* Ti2TcRh (Fm-3m): DFT (r2SCAN) volume 14.6 Å³/atom
* C6O3N6 (P63/m): r2SCAN+rVV10 volume 12.7 Å³/atom
* orthorhombic NiYO3 perovskite: DFT (r2SCAN) energy of formation -2.52 eV/atom
* (21-30) Cu3Pt2Lu surface (P6/mmm): r2SCAN+rVV10 work function 4.10 eV
* GaPt6Fe5 (Immm), neutral iron monovacancy (V_Fe): DFT (r2SCAN) change of the net moment by a vacancy -3.24 μB
* (104) Pt3Fe3V2 surface (P4/mmm), slab: large: learned potential, on a structure that it relaxed and DFT didn't adsorption energy of O by a learned potential, on a structure that it relaxed and DFT didn't -1.25 eV
* PtCuSbS3 (P212121): derived from a search for surface states (r2SCAN) share of the crystal's semilocal gap that the face keeps 100 %
* IrSn16Ca7O32 (P1): DFT (r2SCAN) volume 15.2 Å³/atom
* MoHfLi2O6 (R3): DFT (r2SCAN) density 6.02 g/cm³, energy above competing phases 94 meV/atom, cohesive energy 5.89 eV/atom
* (111) SnSe2 surface (I4/mcm): r2SCAN+rVV10 work function 5.11 eV; vs measured: SnSe2 (1T (CdI2-type), P-3m1): work function = 5.35 eV (film, (001) face, UPS)
* LuCl3 (P63/mmc): G0W0@r2SCAN calculated excess of the least direct gap over the band gap by G0W0, before the exciton 0.00 eV
* TlLa2N (Cmcm): DFT (r2SCAN) volume 24.6 Å³/atom
* CuY4Te (Pnma): r2SCAN+rVV10 density 5.73 g/cm³, energy above competing phases 32 meV/atom, cohesive energy 4.59 eV/atom, states at Fermi level 0.77 per eV per atom
* (20-21) Ti3GeN2 surface (P63/mmc): DFT (PBEsol) surface energy 1.80 J/m2
* Al8In9Ag18BO36 (P-3m1): r2SCANh calculated band gap 1.84 eV
* Zn4Li10O9 (P42/nmc): DFT (r2SCAN) bulk modulus 106 GPa
* SnTi4Se8 (P-3m1): r2SCAN+rVV10 shear modulus 26 GPa, Young's modulus 65 GPa
* Mn3Ni3Li4O12 (P-1): r2SCAN+U calculated band gap 0.51 eV
* SrN2O6 (Pa-3): hybrid DFT (HSE06) net moment 0.00 μB/atom
* MoMgSc (P4/nmm): DFT (r2SCAN) shear modulus 47 GPa, Young's modulus 117 GPa
* SrAg2GeS4 (I222): DFT (r2SCAN) net moment 0.00 μB/atom
* Ba4Zn4N (I4/mmm): r2SCAN+rVV10 shear modulus 13 GPa, Young's modulus 34 GPa
* NaSCN (Pnma): DFT (r2SCAN) net moment 0.00 μB/atom
* MgAuZn2 (P63mc): DFT (PBEsol) bulk modulus 91 GPa